- CdGeO3 ilmenite (R-3): hybrid DFT (HSE06) calculated direct band gap 3.54 eV, calculated band gap with SOC 3.37 eV, crystallographic density Dx 6.85 g/cm^3, ΔE vs. competing phases 24 meV atom⁻¹ [lab value: CdGeO3 (diopside type, C2/c): density 5.7 g/cm³ (direct density measurement)]
- RuHfTe4 (Pnma): hybrid DFT (HSE06) calculated direct band gap 0.36 eV, calculated band gap with SOC 0.00 eV
- TaAl2NaN4 (P-3m1): hybrid DFT (HSE06) calculated direct band gap 1.83 eV
- Zr2N2Se (P-3m1): hybrid DFT (HSE06) calculated direct band gap 2.48 eV, calculated band gap with SOC 0.97 eV, crystallographic density Dx 6.34 g/cm^3, ΔE vs. competing phases 15 meV atom⁻¹
- PbAs2O6 (P-31m): hybrid DFT (HSE06) calculated direct band gap 4.21 eV, calculated band gap with SOC 3.64 eV
- BaB6 (Pm-3m): hybrid DFT (HSE06) calculated direct band gap 0.36 eV, calculated band gap with SOC 0.36 eV
- Cu2LuDyO4 (P-3m1): hybrid DFT (HSE06) (remark: 4f levels left out) calculated direct band gap 4.09 eV
- Sn2InSe2Br (P2_1/m): hybrid DFT (HSE06) calculated direct band gap 1.05 eV
- TiBiNaO4 (Pca2_1): hybrid DFT (HSE06) calculated direct band gap 3.93 eV
- Li3Cu(SO4)2·2H2O (P1): hybrid DFT (HSE06) calculated direct band gap 4.78 eV
- Ga2Si5O13 (C2/c): hybrid DFT (HSE06) calculated direct band gap 6.74 eV
- Ac2SiF2 (P-3m1): hybrid DFT (HSE06) calculated direct band gap 0.89 eV, calculated band gap with SOC 0.71 eV
- Fe5Bi3O12 (Ia-3d): hybrid DFT (HSE06) calculated direct band gap 3.19 eV
- NaSbO3·H2O (C2/m): hybrid DFT (HSE06) calculated direct band gap 4.97 eV
- NbZrSr2Rb4O7N (Pc): r²SCAN+rVV10 calculated direct band gap 3.27 eV
- ScAl(BO3)2 (R-3): hybrid DFT (HSE06) calculated direct band gap 6.76 eV, crystallographic density Dx 3.53 g/cm^3, ΔE vs. competing phases 14 meV atom⁻¹
- RhGaSe3 (R3m): hybrid DFT (HSE06) calculated direct band gap 1.72 eV
- InK3Sb2 (P2_1/c): hybrid DFT (HSE06) calculated direct band gap 0.89 eV, calculated band gap with SOC 0.75 eV
- PbBe2P2O8 (P2_1/c): DFT (r2SCAN) calculated direct band gap 5.27 eV
- MgTe (P6_3/mmc): hybrid DFT (HSE06) calculated direct band gap 2.18 eV [lab value: MgTe (F-43m): band gap 3.67 eV (2 K)]
- Se2O5 (P2_1/c): hybrid DFT (HSE06) calculated direct band gap 4.68 eV, calculated band gap with SOC 4.67 eV
- TiCdYO4F (Pnma): DFT (r2SCAN) calculated direct band gap 3.15 eV
- AcCa2PI4 (P3m1): hybrid DFT (HSE06) calculated direct band gap 2.92 eV, calculated band gap with SOC 2.71 eV
- Cu3YI6 (Pmn2_1): hybrid DFT (HSE06) calculated direct band gap 2.70 eV, calculated band gap with SOC 2.44 eV